DFT results

We ran r2SCAN meta-GGA on Bi4 Pb1 Rb1 Ti3 (P6/mmm, #191) (without spin polarization) and found that its bulk modulus B_0 is 26 GPa.
We ran r2SCAN meta-GGA on HfNiOs2 (P4/mmm) and found that its bulk modulus B_0 is 268 GPa.
When Ba2AuAs (R-3m) (no spin) is calculated with r2SCAN+rVV10, the bulk modulus B_0 is 29 GPa.
We ran r2SCAN meta-GGA on pyrite-type NiSe2 (Pa-3, #205) (without spin polarization) and found that its bulk modulus B_0 is 78 GPa.
We ran GGA-PBE on B2 Ir2 Nd1 (Fddd, #70) and found that its bulk modulus B_0 is 193 GPa.
We ran r2SCAN+rVV10 on anti-Ruddlesden–Popper Ba4As2O and found that its bulk modulus B_0 is 44 GPa.
We ran r2SCAN+U on FeSb2O6 (P-31m) and found that its bulk modulus B_0 is 138 GPa.
We ran r2SCAN meta-GGA on Nb2RuB2 (P4/mbm) and found that its bulk modulus B_0 is 283 GPa.
In experiments on HfO2 (PbCl2 type, Pnma), the bulk modulus is 340 GPa. We ran r2SCAN meta-GGA on HfO2 (P42/nmc) (no spin) and found that its bulk modulus B_0 is 201 GPa.
We ran r2SCAN+rVV10 on Ba1 Fe1 S2 (C2/c, #15) and found that its bulk modulus B_0 is 48 GPa.
When Na4 Np1 O5 (I4/m, #87) is calculated with r2SCAN meta-GGA, the bulk modulus B_0 is 56 GPa.
When Be1 Cu4 Ti1 (R3m, #160) is calculated with r2SCAN meta-GGA, the bulk modulus B_0 is 159 GPa.
In the lab, B4 Mn1 (monoclinic, Peierls-distorted, P21/c) shows a bulk modulus of 254 GPa (synchrotron powder X-ray diffraction in diamond anvil cell). We ran r2SCAN meta-GGA on B4 Mn1 (Pnnm, #58) and found that its bulk modulus B_0 is 280 GPa.
We ran r2SCAN meta-GGA on Ce1 Si2 (P6/mmm, #191) and found that its bulk modulus B_0 is 102 GPa.
When S3 Sc1 Y1 (Pnma, #62) is calculated with r2SCAN meta-GGA, the bulk modulus B_0 is 81 GPa.
When scheelite-type TbAsO4 is calculated with GGA-PBE, the bulk modulus B_0 is 143 GPa.
We ran r2SCAN meta-GGA on Be2 Pd1 (Pnma, #62) and found that its bulk modulus B_0 is 158 GPa.
When Mo3 O8 Zn2 (R3m, #160) (without spin polarization) is calculated with r2SCAN meta-GGA, the bulk modulus B_0 is 153 GPa.
When F6 Mg1 Pd1 (R-3, #148) is calculated with r2SCAN+rVV10, the bulk modulus B_0 is 48 GPa.
We ran GGA-PBE on Al2 O5 S2 Zr2 (I4/mmm, #139) and found that its bulk modulus B_0 is 161 GPa.
We ran r2SCAN meta-GGA on Al3 Ta4 (P6/mmm, #191) and found that its bulk modulus B_0 is 183 GPa.
When Co3 Ni7 Si2 (P-3m1, #164) is calculated with r2SCAN meta-GGA, the bulk modulus B_0 is 228 GPa.
When Cu2 O5 Y2 (Pna21, #33) is calculated with r2SCAN meta-GGA, the bulk modulus B_0 is 130 GPa.
When Al1 F4 Li1 (I41md, #109) is calculated with r2SCAN meta-GGA, the bulk modulus B_0 is 89 GPa.
We ran r2SCAN meta-GGA on Re1 Tc3 (P63/mmc, #194) and found that its bulk modulus B_0 is 336 GPa.
When Co1 Ge1 La1 (P213, #198) is calculated with GGA-PBE, the bulk modulus B_0 is 85 GPa.
When Ba1 Ga1 Sn1 (P63/mmc, #194) is calculated with r2SCAN meta-GGA, the bulk modulus B_0 is 39 GPa.
When V5Ga3 (I4/mcm) is calculated with GGA-PBE, the bulk modulus B_0 is 160 GPa.
When Li2O2 (P63/mmc) is measured, the bulk modulus is 94.77 GPa (powder, synchrotron XRD in a diamond anvil cell to 57 GPa). When hexagonal Li2O2 is calculated with r2SCAN meta-GGA, the bulk modulus B_0 is 81 GPa.
Experimentally, Nb2AlC (P63/mmc) has a bulk modulus of 165 GPa (sound velocities). We ran r2SCAN meta-GGA on Nb2AlC MAX phase (P63/mmc, #194) and found that its bulk modulus B_0 is 185 GPa.
When matlockite PbClF is calculated with r2SCAN+rVV10, the bulk modulus B_0 is 60 GPa.
We ran r2SCAN meta-GGA on In5 Ir1 K1 (P4/mmm, #123) and found that its bulk modulus B_0 is 50 GPa.